compound  symmetry  case  functional  remark  result  experiment
NiPt9Si5  I-4m2  neutral silicon vacancy (site 1 of 3), cell size N_atoms = 30  DFT (r2SCAN)  -  near-Fermi-level density of states (DOS, window half-width ≈ 0.4 eV) 0.293 states/eV per atom  -
Hf2N6Sc3Zr  C2/m  -  DFT (r2SCAN)  -  a-axis length 5.535 angstrom; lattice parameter b 9.586 angstrom; c-axis length 5.543 angstrom  -
Ba2YOsO6  Fm-3m  -  hybrid DFT (HSE06)  not the ground state; doubtful: differences from other cells or methods may come from unequal k-meshes, smearings or other settings  largest on-site spin moment 1.671 μB  ordered moment = 1.65 μB (for Os, at 3.5 K, by neutron diffraction, on a powder)
nickel monosilicide  Pmmn  aluminum on the silicon site, with 25% aluminum  DFT (LDA)  -  near-Fermi-level density of states (DOS, window half-width ≈ 0.4 eV) 0.204 states/eV per atom  -
stannite copper zinc germanium sulfide  I-42m  silicon on the copper site, 1 of 10 replaced  r2SCAN+rVV10  -  substitutional energy 3.21 eV  -
ordered InP0.8As0.2  R-3m  -  DFT (LDA)  doubtful  near-Fermi-level density of states (DOS, window half-width ≈ 0.2 eV) 0.479 states/eV per atom  -
Au2FeCoF12  P-1  -  hybrid DFT (HSE06)  doubtful: it includes the strain energy of another functional's geometry  E_f -1.67 eV atom⁻¹  -
Si11Sn  C222  neutral tin antisite on the silicon site (site 5 of 5), cell size N_atoms = 24  DFT (r2SCAN)  -  calculated largest gap near EF 0.434 eV; calculated E_gap (HOMO-LUMO) 0.434 eV  -
SnZr3  -  film, in (001) orientation,, ~10 Å thick, outermost Sn replaced by Pb  hybrid DFT (HSE06)  -  near-Fermi-level density of states (DOS, window half-width ≈ 0.2 eV) 0.840 states/eV per atom  -
As3La8Se5  R-3m  bromine on the selenium site (site 1 of 3), 1 of 10 replaced  DFT (r2SCAN)  -  a-axis length 8.686 angstrom; c-axis length 21.32 angstrom; average nearest-neighbor distance at the 6-coordinate dopant site 3.162 angstrom; lattice volume change on a per-atom basis 0.089 %  -
CoNi2PdSi4  Pm  -  mBEEF  -  near-Fermi-level density of states (DOS, window half-width ≈ 0.4 eV) 0.260 states/eV per atom  -
(100) CCr2Sc2Si2 surface  C2/m  4.2 Å thick  vdW-DF-cx  -  net spin moment 0.82 μ_B/atom  -